Simulation summary

Li4NaF5 (I4/mmm), +2.25% shear strain between [001] and [100] by vdW-DF-cx → theoretical electronic band gap 7.69 eV
Ga2AlP3 (C222), +3% biaxial strain in the (010) plane, other dimensions held by PBE → theoretical electronic band gap 1.35 eV
rutile-type ferrous fluoride, +3.38% shear deformation between [110] and [001] by PBE → theoretical electronic band gap 0.42 eV
TaMoS₂Te₂ (P-6m2), uniaxially strained by +1.6% along [0001] by PBEsol → theoretical electronic band gap 0.00 eV
Bi2Sc2Se3Te3 (Cm) by r2SCAN → theoretical electronic band gap 0.57 eV
KLiTa2O6 (R32), at 4 GPa by HSE06@PBE → theoretical electronic band gap 4.47 eV
RuNi (R-3m), biaxially strained by -0.8% in the (0001) plane by LDA → theoretical electronic band gap 0.00 eV
boron nitride (BN) (P-6m2), +4.5% equibiaxial strain in (0001), other strain components zero by GW (G0W0@PBE) → theoretical electronic band gap 5.55 eV [experiment: unstrained BN (P-6m2): optical gap = 6.04 eV (deep-UV cryogenic micro-photoluminescence of the exciton)]
BST50 (BaSrTi₂O₆) (Pm), at 4 GPa by r2SCAN → theoretical electronic band gap 2.46 eV [experiment: Ba0.5Sr0.5TiO3 (alloy, Pm-3m): optical gap = 3.96 eV (film)]
GeTiO3 (P4mm) by LDA → theoretical electronic band gap 1.67 eV
cesium silver antimony chloride (Cs₂AgSbCl₆) (P4/mmm), 67% unlike-species pairs, P4/mmm ordering by PBEsol → theoretical electronic band gap 0.00 eV
LuScTa₂O₈ (C2), biaxially strained by -2% in the (001) plane by r2SCAN+rVV10 → theoretical electronic band gap 4.26 eV
AlBN2 (Pmm2) by mBJ → theoretical electronic band gap 4.50 eV
Al3GaS6 (R3), +2.25% uniaxial strain along [0001], other dimensions held by SCAN → theoretical electronic band gap 2.08 eV
Y₃InGa₃AlN₈ (Pm), uniaxially strained by +2% along [001] by HSE06@PBE → theoretical electronic band gap 2.18 eV
PdZn (Pm-3m), using the AuZn cell parameters by PBEsol → theoretical electronic band gap 0.00 eV
antimony arsenide (SbAs) (R3m), +1.5% shear deformation between [11-20] and [0001] by WC → theoretical electronic band gap 0.00 eV [experiment: unstrained SbAs (R3m): band gap = 0 eV (metallic, no gap)]
RuRhNi (P3m1) by r2SCAN → theoretical electronic band gap 0.00 eV
GeSi₃O₈ (C2), biaxially strained by -0.5% in the (001) plane by GLLB-SC → theoretical electronic band gap 8.09 eV
Zn₅Se₃Te₂ (Imm2), +2% [001] uniaxial strain, lateral dimensions fixed by PBEsol → theoretical electronic band gap 0.68 eV
SnGeSi₂O₈ (Cmm2), uniaxially strained by -2% along [100] by HSE06@PBE → theoretical electronic band gap 4.11 eV
Al₂InGaO₆ (R3) by GW (G0W0@PBE) → theoretical electronic band gap 5.15 eV
manganese(II) selenide (MnSe) (R-3m), biaxially strained by -1% in the (11-20) plane by HSEsol → theoretical electronic band gap 2.10 eV [experiment: unstrained MnSe (NaCl type, Fm-3m): band gap = 2.5 eV]
Ti₄Si₃Ge (Cmmm), +2.4% shear deformation between [010] and [001] by LDA → theoretical electronic band gap 0.00 eV
GeSi₂ (P3m1), uniaxially strained by -3% along [0001] by GW (G0W0@PBE) → theoretical electronic band gap 0.60 eV
Hf₃SSe₅ (R3), +1% equibiaxial strain in (0001), other strain components zero by LDA → theoretical electronic band gap 0.53 eV
cubic cesium tin tribromide by HSE06 → theoretical electronic band gap 0.93 eV
1T-hafnium disulphide, biaxially strained by -3% in the (0001) plane by GW (G0W0@LDA) → theoretical electronic band gap 1.45 eV [experiment: unstrained HfS2 (1T, CdI2-type, P-3m1): band gap = 1.99 eV (300 K, optical absorption)]
LaAg₂ (P6/mmm), using the LaCu₂ cell parameters by LDA → theoretical electronic band gap 0.00 eV
WMo (Cmmm), +0.8% uniaxial strain along [001] by TPSS → theoretical electronic band gap 0.00 eV
lithium bismuthate (LiBiO₃) (R-3c), using the LiNbO₃ cell parameters by PBE0@PBE → theoretical electronic band gap 3.19 eV [experiment: unstrained LiBiO3 (Pccn): band gap = 1.63 eV]
Sc2InAlN4 (Pmmm) by GW (G0W0@PBE) → theoretical electronic band gap 1.76 eV